- cubic CsSnBr3 (Pm-3m, cubic): r2SCAN B0 22 GPa
- BaAg2SiTe4 (I222, orthorhombic): r2SCAN+rVV10 density 5.88 g cm⁻³, cohesive energy Ec 3.54 eV per atom, total DOS at the Fermi energy 0.019 per eV per atom
- MgNiFeO4 (C2/m): r2SCAN+U cell volume per atom 10 Å³ per atom
- LiNi2FeO4 (P4_122, tetragonal): r2SCAN+U net magnetic moment μ 0.6 μB per atom
- U4Pt2C3 (P4/mmm, tetragonal): PBE maximum on-site magnetic moment 1.92 μ_B, magnetic polarization J 0.45 T, Fermi-level spin polarization magnitude 65 %, energy advantage of parallel spin alignment over the best alternative arrangement 2 meV per magnetic atom
- ordered Na0.8Li0.2I0.2Br0.8 (Cmc2_1, orthorhombic): PBE G 7.3 GPa, Young's modulus E 19 GPa
- CsHg2AlS4 (C222_1, orthorhombic): HSE06 computed VBM–CBM gap 2.0 eV
- KScTe2 (R-3m): HSE06 cell volume per atom 33 Å³ per atom
- CsLiCd3O4 (C2/m, monoclinic): DD-r2SCANH with spin-orbit coupling computed VBM–CBM gap 2.7 eV
- Li4V2O7 (C2/m): r2SCAN density 2.30 g cm⁻³, energy relative to competing phases 6 meV per atom, cohesive energy Ec 5.27 eV per atom
- Na4OBr2 (I4/mmm, tetragonal): r2SCAN density 2.98 g cm⁻³, energy relative to competing phases 1 meV per atom, cohesive energy Ec 3.03 eV per atom
- tetragonal ZrAl3: the RPA on formation and cohesion (on PBEsol's orbitals) RPA atomization energy per atom 4.42 eV per atom
- Zn2WPN5 (Cc, monoclinic): r2SCAN computed min. direct gap 2.42 eV
- Zn3As2 (I-42d): HSE06 computed min. direct gap 1.04 eV, density 5.60 g cm⁻³, energy relative to competing phases 46 meV per atom; vs expt.: Zn3As2 (I41/acd): band gap = 1.0 eV; Zn3As2 (phase not stated): density = 5.528 g/cm³ (298 K)
- Tm2NiSiO6 (P21/c): PBE density 8.36 g cm⁻³, energy relative to competing phases 134 meV per atom
- TaW4Ge2Si (I4/mcm, tetragonal): r2SCAN enthalpy of formation 0.0 eV per atom